DFT results

We ran rev-vdW-DF2 on Sc2InAl2N5 in C2/m and found that its CBM effective mass is 0.54 m0.
When MnFe₂Pd₄Ni₅ in No. 25 is calculated with DFT-PBEsol, the heat of formation is -0.08 eV/atom.
We ran DFT-PBEsol on BaCdAsF in No. 129 (+2% uniaxial strain along [001]) and found that its unit-cell parameter a is 4.356 Å, its lattice parameter c is 9.599 Å, its crystal density is 6.265 g/cm^3, its mean nearest-neighbor separation is 2.702 Å, its shortest center-to-vertex distance in the Ba coordination polyhedron is 2.636 Å and its maximum distance from Ba to its first-shell neighbors is 2.636 Å. In the lab, unstrained BaCdAsF (P4/nmm) shows a = 4.401 Å (powder).
We ran r2SCAN+rVV10 on PtSSe in No. 12 (-0.8% biaxial strain in the (001) plane) (remark: doubtful) and found that its N(E) within ~0.2 eV of EF is 0.111 states/eV per atom.